crystal & space group & method & volume [Å³/atom] & expt. \\
\hline
ordered Zr$_{0.25}$Ti$_{0.75}$NiGe & P$\bar{4}$3m, cubic & r²SCAN+rVV10 & 15.2 & - \\
Ge$_{4}$NiPt$_{3}$Ti$_{4}$ & P$\bar{4}$3m, cubic & r²SCAN+rVV10 & 16.8 & - \\
AlBr$_{3}$ (aluminum bromide) & C2/m, monoclinic & rev-vdW-DF2 & 27.0 & AlBr3 (P21/c): volume 34.16 Å³/atom (293 K, diffraction) \\
WO$_{3}$ (tungsten trioxide) & R$\bar{3}$c, rhombohedral & MACE-MPA-0 (machine-learned potential) & 14.2 & WO3 (P21/c): volume 13.22 Å³/atom (diffraction) \\
BaO$_{6}$ReSr$_{2}$ & I4/m, tetragonal & r²SCAN & 15.7 & - \\
Cu$_{3}$Ni & P4/mmm, tetragonal & PET-OMat-S (machine-learned potential) & 11.5 & - \\
CuNaRbSb & P2$_{1}$/m, monoclinic & MACE-MPA-0 (machine-learned potential) & 29.8 & - \\
Mo$_{3}$Ta$_{3}$V$_{2}$ & Immm, orthorhombic & r²SCAN & 15.9 & - \\